Simulation summary

AlAsO4 in I-4, tetragonal was studied in CHGNet 0.3.0 (machine-learned potential), where its lowest optical-branch frequency at the BZ center (negative for an imaginary mode) equals 114.0 cm^-1.
FeNiB2 in Amm2 (-0.5% biaxial strain in the (001) plane) was studied in GGA-PBEsol, where its electronic DOS in a window of about ±0.2 eV centered on the Fermi energy equals 0.454 states/eV per atom, its mean Fermi speed equals 3.026 10⁵ m/s, its spin polarization P close to the Fermi level equals 5.73 %, its largest single-site spin moment (m_max) equals 0.931 μB, its ΔE vs. the undeformed cell equals 0.634 meV/atom and its average in-plane stress (σ_xx + σ_yy)/2 (tensile > 0) equals -2.604 GPa.
NbN in P6_3mc, hexagonal was studied in GGA-PBE, where its crystal density equals 6.704 g/cm^3, its average nearest-neighbor distance equals 1.984 Å, its unit-cell parameter a equals 3.189 Å, its c equals 6.013 Å and its shortest Nb–X distance (X any atom) equals 1.984 Å. As measured, NbN (δ, cubic, Fm-3m) has a density of 8.3 g/cm³.
W2MoS4Se2 in P3m1 (+2% uniaxial strain along [0001]) was studied in HSE06@PBE, where its calculated bandgap energy equals 1.3 eV.
PdAuBi8 in C222, orthorhombic was studied in GGA-PBEsol, where its distance from Bi to its farthest first-shell neighbor equals 3.582 Å.
Within GGA-PBEsol, B4NPAs2 in R3m, rhombohedral is found to have a volume per atom of 11 Å³/atom.
Ga2Al2As3Sb in Pm was studied in GFN1-xTB (tight binding), where its lowest optical-branch frequency at the BZ center (negative for an imaginary mode) equals 31.27 cm^-1.
Ti in Fm-3m was studied in TPSS, where its electronic DOS in a window of about ±0.2 eV centered on the Fermi energy equals 1.585 states/eV per atom and its mean Fermi speed equals 3.589 10⁵ m/s.
Sb2SeTe2 in R3m, rhombohedral (+1% [11-20] uniaxial strain) was studied in PBE+D3(BJ), where its volume per atom equals 30 Å³/atom. When unstrained Sb2SeTe2 (R-3m) is measured, the volume is 30.32 Å³/atom (302 K, diffraction).
Within GGA-PBEsol, ordered Na0.6Li0.4F in R-3m, rhombohedral (+3% [0001] uniaxial strain) (remark: doubtful) is found to have a harmonic average of the effective mass of holes over crystal directions of 2.671 m_0.
ordered Cs0.5Na0.5Cl in Cmcm, orthorhombic was studied in r2SCAN meta-GGA, where its calculated minimum direct energy gap equals 5.490 eV.
Within r2SCAN meta-GGA, LaCuSbO in P4/nmm (remark: doubtful: it includes the strain energy of another functional's geometry) is found to have an E_form of -1.9 eV atom⁻¹.
Within revPBE, fluorite-type SnO2 (remark: without LO-TO splitting) is found to have an ω_max(Γ) of 502 cm^-1. In experiments on SnO2 (rutile, P42/mnm), the highest zone-centre phonon is 779.5 cm⁻¹ (powder, 80 K, Raman spectroscopy).
V2RuCoSi2 in Pmn2_1, orthorhombic was studied in GGA-PBE, where its volume per atom equals 13 Å³/atom.
Within r2SCAN meta-GGA, ordered Cu3Sb1.5As0.5 in R-3m, rhombohedral is found to have an E_form of 0.2 eV atom⁻¹.
MnSiO4 in Cmmm, orthorhombic (+1% biaxial strain parallel to (001)) was studied in GGA-PBE, where its distance from Mn to its farthest first-shell neighbor equals 1.964 Å and its out-of-plane strain normal to (001) equals -0.558 %.
TiTa in P-3m1, trigonal was studied in GGA-PBEsol, where its unit-cell parameter a equals 2.878 Å, its c equals 9.685 Å, its crystal density equals 10.94 g/cm^3, its average nearest-neighbor distance equals 2.850 Å and its shortest Ti–X distance (X any atom) equals 2.822 Å.
Within GFN1-xTB (tight binding), In2GaAlN4 in P3m1 (P3m1 order with 10% unlike pairs) is found to have an energy per atom referenced to the P3m1-ordered phase with 40% unlike pairs of 9.923 meV/atom.
Within GGA-PBEsol, ordered Mg0.125Zn0.875Te in Pm, monoclinic (+2.4% [100] uniaxial strain) is found to have a harmonic average of the effective mass of holes over crystal directions of 0.233 m_0, a ΔE vs. the undeformed cell of 2.873 meV/atom and a longitudinal stress in uniaxial tension (+) or compression (−) of 1.397 GPa.
WV3C4 in P-3m1, trigonal was studied in GFN1-xTB (tight binding), where its volume per atom equals 9 Å³/atom.
PdAu3Sn2 in C2/m (+0.75% biaxial strain in the (001) plane) was studied in PET-MAD-S 1.6 (machine-learned potential), where its ΔE vs. the undeformed cell equals 0.448 meV/atom and its average in-plane stress (σ_xx + σ_yy)/2 (tensile > 0) equals 0.464 GPa.
ordered Ge0.125Si0.875 in R3, rhombohedral was studied in DFT-LDA, where its electronic DOS in a window of about ±0.2 eV centered on the Fermi energy equals 0.109 states/eV per atom.
cubic perovskite CsHgF3 in Pm-3m (-1.2% biaxial strain in the (001) plane) was studied in RPBE, where its volume per atom equals 21 Å³/atom. In the lab, unstrained CsHgF3 (Pm-3m) shows a volume of 19.09 Å³/atom (diffraction).
Within vdW-DF2, ZnPb2O3 in P4/nmm (remark: doubtful: it includes the strain energy of another functional's geometry) is found to have an E_form of -1.3 eV atom⁻¹.
Within GGA-PBE, Mg2TiSiO6 in R3, rhombohedral is found to have a unit-cell parameter a of 4.962 Å, a c of 13.71 Å, a crystal density of 3.760 g/cm^3, an average nearest-neighbor distance of 1.872 Å, a shortest bond length from Mg to its first coordination sphere of 2.041 Å and a distance from Mg to its farthest first-shell neighbor of 2.195 Å.
Within GGA-PBEsol, HfTi2MoO8 in Imm2, orthorhombic is found to have an E_form of -2.9 eV atom⁻¹.
Zr3CN in R3c, rhombohedral was studied in PET-OMAD-S (machine-learned potential), where its E_form equals -1.2 eV atom⁻¹.
ordered Hf0.5Ti0.5O2 in C2/m, monoclinic was studied in GGA-PBEsol, where its shortest bond length from Ti to its first coordination sphere equals 1.929 Å and its distance from Ti to its farthest first-shell neighbor equals 1.981 Å.
Ga2BiCl in P-6m2, hexagonal was studied in rev-vdW-DF2, where its crystal density equals 5.430 g/cm^3, its average nearest-neighbor distance equals 2.658 Å, its unit-cell parameter a equals 3.716 Å, its c equals 19.63 Å and its average of the 3 shortest interatomic distances from the Cl site equals 2.675 Å.
Within GFN1-xTB (tight binding), Th2S3-type Ti2O3 (+1% biaxial strain parallel to (001)) is found to have a ΔE vs. the undeformed cell of 1.823 meV/atom and an average in-plane stress (σ_xx + σ_yy)/2 (tensile > 0) of 3.088 GPa.
Within optB88-vdW, CuBiF4 in Cmmm, orthorhombic (P = 8 GPa) is found to have a calculated bandgap energy of 0.0 eV.
InGa2AlAs4 in Cm, monoclinic was studied in GGA-PBEsol, where its E_form equals -0.3 eV atom⁻¹.